Computed values

Crystal; Space group; Case; Functional; Remark; Result; experiment
lithium hexafluoroarsenate (LiAsF6); R-3, rhombohedral; -; DFT-PBEsol; -; "lattice constant c 13.19 Å; density 3.318 g/cm³; mean distance to the nearest neighbour 1.804 Å; shortest distance from As to its first shell of neighbours 1.770 Å; longest distance from As to its first shell of neighbours 1.770 Å"; a = 5.016, c = 13.028 Å (powder XRD)
ordered Si0.5Sn0.5; P6_3mc, hexagonal; -; DFT (LDA); without LO-TO splitting; highest zone-center phonon 356 cm⁻¹; -
anti-CdCl2-type Cs2O; R-3m; at 6 GPa; DFT-r2SCAN; -; electron effective mass 0.51 electron masses; -
ordered Zr0.5Ti0.5O2; P-4m2, tetragonal; -; DFT-HSE06; -; computed band gap 3.93 eV; Zr0.5Ti0.5O2 (alloy, Pbcn): band gap 3.65 eV (diffuse reflectance at room temperature)
GeN2OSi; P2_1, monoclinic; [010] axis strained uniaxially by +2%; GW (G0W0 from PBEsol); -; computed band gap 5.65 eV; -
HfMoO5; Pm; -1.5% biaxial strain in the (001) plane; DFT-PBE; -; volume 13.7 Å³ per atom; -
Ge3SiO8; Immm; -3.6% uniaxial strain along [100]; PET-OMat-S+D3(BJ) (machine-learned potential); -; "energy relative to the unstrained cell 17.89 meV/atom; uniaxial stress, positive in tension -17.81 GPa"; -
B2 MnV; -; -2% equibiaxial strain in (001); PET-OMat-S (machine-learned potential); -; "energy relative to the unstrained cell 15.40 meV/atom; mean in-plane stress, positive in tension -10.71 GPa"; -